First-principles data

Calculations on a neutral missing oxygen atom (VO) (site 2 of 2) in ordered Hf₀.₅Zr₀.₅SiO₄ (space group No. 119) (vs. pure elements, 36 atoms/cell) with MACE-MPA-0+D3(BJ) (machine-learned potential) yield a formation energy E_f of 5.84 eV.

Calculations on the (010) surface of HfMoAs2 (space group Imm2) (7.1 Å film) with r²SCAN yield a work function of 4.48 eV.

With LDA, we obtain for InGa3Sb4 (space group P-43m) a cell volume per atom of 29.3 A^3/atom.

Calculations on Cl4 Zr1 (space group No. 13) with SevenNet-l3i5+D3(BJ) (machine-learned potential) yield a ΔHf of -1.90 eV atom⁻¹. Experimentally, it has a formation enthalpy of -980.52 kJ/mol, or -2.0325 eV/atom (polycrystal, 298.15 K, chlorination calorimetry).

Calculations on the (112̄0) surface plane of δ-WN (11.5-Å-thick slab) with PBE yield a density of electronic states g(E) within roughly 0.2 eV on either side of the Fermi level of 0.510 states/eV per atom.

Calculations on ordered Al₀.₇₅Ga₀.₂₅H₃ (space group No. 166) with PBE yield a calculated energy gap of 2.02 eV.

Calculations on the (112̄0) surface plane of Al1 As1 P1 Tl1 (space group No. 156) (8.2-Å-thick slab) with PBE0@PBE yield a calculated lowest direct bandgap of 2.409 eV.

With LDA, we obtain for an atomically thin sheet of As1 Sb1 Se1 Te2 (space group No. 160) (layer number N = 1) a calculated energy gap of 0.68 eV.

With AM05, we obtain for B3 Mo3 Ni1 (space group No. 63) a calculated energy gap of 0.00 eV.

With PBE+D3(BJ), we obtain for Al2 Cl1 P1 (space group No. 31) a unit-cell parameter a of 3.625 Å, a unit cell dimension b of 10.93 Å, a c of 4.899 Å, a D_calc of 2.060 g/cc, an avg. NN distance rNN of 2.252 Å and a mean interlayer distance of 10.93 Å.

With r2SCAN+D3(BJ), we obtain for a sheet of orthorhombic SiP (space group Cmc21) (1 layer) a directionally averaged hole effective mass (harmonic mean) of 1.711 m_e.

Calculations on the (010) surface plane of B3 N2 P1 (space group No. 8) (6.7-Å-thick slab) with PBE+D3(BJ) yield an ionisation energy of 5.47 eV.

With LDA, we obtain for Mo1 S1 Se3 Ti1 (space group No. 156) a density of electronic states g(E) within roughly 0.4 eV on either side of the Fermi level of 0.285 states/eV per atom.

Calculations on the (010) surface plane of Pd1 S1 Se1 (space group No. 19) (11.5-Å-thick slab) with PBEsol yield an E_surf of 0.65 J/m^2.

Calculations on the (001) surface plane of wolframite-type ZnWO₄ (5.0-Å-thick slab) with HSE06 yield an ionisation energy of 9.03 eV.

Calculations on the (001) surface plane of Pt1 Sn4 (space group No. 68) (9.8-Å-thick slab) with PBEsol yield a work function of 4.41 eV. Experimentally, Pt1 Sn4 (orthorhombic Pt1 Sn4, Ccce) has a work function of 4.7 eV (film, (010) face, photoemission secondary electron cut-off).

With LDA, we obtain for a sheet of PbSnO2 (space group P4/nmm) (4 layers) an ionisation energy of 5.01 eV.

With PBE0@PBE, we obtain for the (001) surface of beta-TaNO (space group P21/c) (5.2 Å film) a calculated energy gap of 3.75 eV. In the lab, bulk TaNO (P21/c) shows a band gap of 2.5 eV (approximate value).

Calculations on a neutral selenium-on-sulfur antisite defect (SeS) (site 2 of 3) in ordered WS₁.₅Se₀.₅ (space group No. 156) (vs. pure elements, 24 atoms/cell) with PET-OMAD-S+D3(BJ) (machine-learned potential) yield a formation energy E_f of 0.69 eV.

Calculations on Hf2 N4 Ti1 V1 (space group No. 65) with vdW-DF-cx yield a density of electronic states g(E) within roughly 0.4 eV on either side of the Fermi level of 0.436 states/eV per atom, a spin polarization near EF of 2.06 % and a max. atomic spin moment ms of 1.195 Bohr magnetons.

Calculations on C3 Nb1 Ta2 (space group No. 164) with r²SCAN yield a density of electronic states g(E) within roughly 0.4 eV on either side of the Fermi level of 0.308 states/eV per atom.

With PBEsol, we obtain for Bi1 Ge2 Sb3 Te8 (space group No. 6) a unit-cell parameter a of 7.346 Å, a unit cell dimension b of 4.272 Å and a c of 13.38 Å.

With PBEsol, we obtain for the (11-20) surface of CuPt-ordered GaAlAs2 (space group R3m) (10.0 Å film) an avg. NN distance rNN of 2.437 Å, a film thickness t from the outermost nuclear positions of 8.487 Å and a shortest nearest-neighbor distance of 2.417 Å.

Calculations on Fe2CoO3 (space group I4/mmm) with PBE yield a density of electronic states g(E) within roughly 0.2 eV on either side of the Fermi level of 0.731 states/eV per atom, a spin polarization near EF of -98.23 % and a max. atomic spin moment ms of 3.680 Bohr magnetons.

Calculations on neutral interstitial carbon (Cᵢ) in calcite-type ZnCO₃ (vs. pure elements, 40 atoms/cell) with PET-OMat-S+D3(BJ) (machine-learned potential) yield a formation energy E_f of 4.68 eV.

Calculations on the (112̄0) surface plane of ordered MgS₀.₅Te₀.₅ (space group No. 156) (8.6-Å-thick slab) with LDA yield an ionisation energy of 5.87 eV.

With WC, we obtain for a molybdenum substitutional on niobium (MoNb) (site 2 of 2) in La1 Nb2 O8 Y1 (space group No. 5) (1 out of 4) a substitutional energy of 3.20 eV.

Calculations on the (101) surface plane of Fe1 Mn1 (space group No. 123) (4.0-Å-thick slab) with LDA (remark: doubtful: it includes the strain energy of another functional's geometry) yield an E_surf of 3.27 J/m^2.

With LDA, we obtain for a sheet of VOCl (space group Pmmn) (1 layer) (remark: doubtful: it includes the strain energy of another functional's geometry) a ΔHf of -2.01 eV atom⁻¹.

With PBE, we obtain for B1 AlAs a density of electronic states g(E) within roughly 0.2 eV on either side of the Fermi level of 0.420 states/eV per atom and an average electron speed at the Fermi level of 7.425 10⁵ m/s.

With PBEsol, we obtain for a neutral missing oxygen atom (VO) (site 3 of 4) in ordered Sn₀.₂₅Ge₀.₂₅Si₀.₅O₂ (space group No. 5) (vs. pure elements, 24 atoms/cell) a formation energy E_f of 3.51 eV.

Calculations on a neutral missing tellurium atom (VTe) (next to 4 Bi and 2 Sb) in a sheet of Bi1 Sb1 Se2 Te1 (vs. pure elements, 20 atoms/cell) with MACE-MPA-0 (machine-learned potential) yield a formation energy E_f of 1.59 eV.